We ran r²SCAN on Co2NiRh (Pmma, #51) and found that its calculated energy gap is 0.00 eV.
When C16H6S6 (C2/c, #15) is calculated with r²SCAN+rVV10, the calculated energy gap is 1.56 eV.
When UAu2Si2 (I4/mmm, #139) is calculated with HSE06, the calculated energy gap is 0.00 eV. In experiments on it, the band gap is 0 eV (a metal, no gap).
When La4AsTe2S (P2/m, #10) is calculated with r²SCAN+rVV10, the calculated energy gap is 0.00 eV.
When AgCoSe2 (C2/m, #12) is calculated with HSE06, the calculated energy gap is 0.49 eV.
We ran r²SCAN on Ca6CuAg3 (P21/m) and found that its calculated energy gap is 0.00 eV.
We ran HSE06 on Ba4BiSbO8 (Cmmm, #65) and found that its calculated energy gap is 2.69 eV.
We ran HSE06 on CaZrNi2As2 (P63/mmc) and found that its calculated energy gap is 0.00 eV.